Calculated properties

Formula & Symmetry & Case & Functional & net magnetization [μB/atom] & experimental value \\
\hline
HfVSe2Te2 & - & sheet & DFT-LDA & 0.21 & - \\
TiVMn2B2 (titanium vanadium manganese boride) & Fmm2 & [010]–[100] shear strain: +1.5% & DFT (r2SCAN) & 0.48 & - \\
Cu3Au-type NiPt3 & - & - & SCAN & 0.00 & - \\
L12 Fe3Pt & Pm-3m & +2% biaxial strain in the (001) plane & DFT (r2SCAN) & 2.32 & unstrained Fe3Pt (Cu3Au type, Pm-3m): saturation moment per atom 2.24 μB (0 K, ordered state) \\
2H-BaMnO3 & P63/mmc & - & DFT (PBE) & 0.60 & - \\
ordered MnS0.5Se0.5 & P-6m2 & - & DFT (r2SCAN) & 0.00 & - \\
Fe1 Mn1 S1 Se1 & R3m & (10-10)-plane biaxial strain: +2.4%, cell clamped out of plane & DFT (PBEsol) & 1.26 & - \\
Mn3Fe3Ga2 & C2/m & +0.8% biaxial strain in the (010) plane & DFT (PBEsol) & 1.23 & - \\
hcp Co & - & (0001)-plane biaxial strain: +3.6%, cell clamped out of plane & DFT-LDA & 1.58 & unstrained Co (hexagonal, P63/mmc): saturation moment per atom 1.715 μB (near 0 K) \\
FeCo2B (iron cobalt boride) & Pnma & - & DFT (PBE) & 1.15 & - \\
NiPS3 & C2/m & +0.5% biaxial strain in the (001) plane & rev-vdW-DF2 & 0.00 & - \\
intermetallic RhPd2Ni & Pmm2 & - & DFT (PBEsol) & 0.41 & - \\
intermetallic Ru2CoNi & P2/m & - & DFT (r2SCAN) & 0.58 & - \\
intermetallic PtCuNi & F-43m & - & r²SCAN+rVV10 & 0.32 & - \\
Ca2LaIrO6 & R-3 & - & DFT (PBE) & 0.20 & - \\
Ni3ZnNb2O9 & P3c1 & - & PBE+U & 0.00 & - \\
TiVO4 (titanium vanadium oxide) & Cmmm & under biaxial strain of +3% in the (001) plane & DFT-LDA & 0.16 & - \\
Cl3 N3 Ni2 Sc2 & P-6m2 & - & HSEsol & 0.35 & - \\
TaCo2Ni & Pmm2 & - & DFT (PBEsol) & 0.55 & - \\
intermetallic MnFe2CoNi8 & P4mm & - & DFT-LDA & 1.24 & - \\
intermetallic CoFe3 & P4/mmm & under biaxial strain of -1.5% in the (001) plane & DFT (PBEsol) & 2.26 & unstrained Fe0.75Co0.25 (alloy, Im-3m): saturation moment per atom 2.45 μB (magnetization) \\
Cl1 I1 Ni1 & R3m & at p = 1 GPa & PBE+D3(BJ) & 0.66 & - \\
intermetallic Ru2Rh3Co3 & P3m1 & under biaxial strain of +1% in the (0001) plane & DFT (PBEsol) & 0.76 & - \\
CsRb2MnF7 & P4/mbm & - & PBE+U & 0.27 & - \\